Crystal	Symmetry	Case	Method	Remark	Result	experiment
tellurium-I	-	-0.75% (10-10) biaxial strain	PET-OMAD-S (machine-learned potential)	-	cell volume per atom 31.6 Å³ per atom	unstrained Te (P3221): volume = 33.77 Å³/atom (diffraction)
CoAgCu4	#8	-	DFT-LDA	doubtful: it includes the strain energy of another functional's geometry	formation energy 0.25 eV atom⁻¹	-
Ag9InSnBi	P3m1	+2% biaxial strain in the (0001) plane, other dimensions held	PET-MAD-S 1.6 (machine-learned potential)	-	strain energy 7.151 meV per atom; average in-plane stress (tensile positive) 2.801 GPa	-
C15 ZrMo2	-	+0.8% (001) biaxial strain	r²SCAN	-	density of states within about 0.2 eV of the Fermi energy 0.519 states/eV per atom; strain energy 1.822 meV per atom; average in-plane stress (tensile positive) 1.903 GPa	-
Hf2Ta3C5	#12	-	GGA-PBE	-	cell volume per atom 11.7 Å³ per atom	-
Co6Cu	P-3m1	-	DFT-LDA	-	density of states within about 0.4 eV of the Fermi energy 1.040 states/eV per atom; electron spin polarization in an energy window around EF -32.87 %; maximum local spin moment 1.539 μ_B	-
Cd6S2Se3Te	P31m	-1.2% uniaxial strain along [0001]	GGA-PBEsol	-	average lateral strain 0.389 %	-
CsH2SbO4	P21	-2.25% biaxial strain in the (001) plane	MACE-MPA-0 (machine-learned potential)	-	cell volume per atom 18.2 Å³ per atom	-
BaSrHfTiO6	#47	-	r²SCAN	-	computed E_gap 2.80 eV	-
ZrTi3Si2Ge2	#25	-	PET-OMat-S (machine-learned potential)	-	formation energy -0.50 eV atom⁻¹	-
In4AlGa3P6As2	#6	-1.6% (001) biaxial strain	GGA-PBE	-	lattice parameter along the a axis 6.965 Å; lattice constant b 4.023 Å; lattice parameter c 13.75 Å; mass per unit volume 4.510 g/cm³; average nearest-neighbour interatomic distance 2.454 Å; shortest Ga–neighbor distance in the first coordination shell 2.378 Å	-
CrPO5	#85	-	r²SCAN	-	magnetic moment per atom 0.14 μB/atom	-